DFT results

Calculations on AgFSrTe in P4/nmm with PBEsol yield a reciprocal of the direction-averaged inverse hole effective mass of 0.415 mₑ, a G<sub>VRH</sub> of 23.28 GPa, a VRH-averaged elastic modulus E of 60.99 GPa, an elastic stiffness coefficient c<sub>11</sub> of 97.85 GPa and an elastic stiffness coefficient c<sub>12</sub> of 33.06 GPa. With PET-MAD-S 1.6+D3(BJ) (machine-learned potential), we obtain for rock-salt CaO in Fm-3m (-1.6% uniaxial strain along [111]) an energy relative to the unstrained structure of 2.055 meV per atom and a uniaxial stress σ (positive in tension) of -2.932 GPa. Calculations on AgMo in P4/nmm with AM05 yield a formation energy per atom of 0.42 eV/atom. With PW91, we obtain for zinc-blende boron nitride ((111) biaxial strain, ε = +1%) an electron effective mass of 0.39 mₑ. Calculations on AlGa<sub>2</sub>N<sub>3</sub> in I-4m2 with LDA yield a mean atomic volume of 11.1 Å3/atom. With PBEsol, we obtain for 8H-silicon carbide (initial structure: P63mc, variant 1) (remark: without LO-TO splitting) an ω<sub>max</sub>(Γ) of 945 1/cm. In experiments on SiC (3C (zinc blende), F-43m), the highest zone-centre phonon is 797.5 cm⁻¹ (292 K, FTIR reflectance). Calculations on C<sub>2</sub>TiV in P4/mmm with r²SCAN yield an elastic stiffness coefficient c<sub>13</sub> of 129.1 GPa, an elastic stiffness coefficient c<sub>33</sub> of 620.8 GPa, an elastic stiffness coefficient c<sub>44</sub> of 207.5 GPa, a Poisson's ratio (Hill) of 0.200, a v<sub>L</sub> (polycrystal) of 10.39 km/s and a polycrystalline transverse sound velocity of 6.365 km/s. With mBJ, we obtain for CaMg<sub>2</sub>Sb<sub>2</sub> in P-3m1 ((0001) biaxial strain, ε = -0.5%) a theoretical bandgap of 1.23 eV.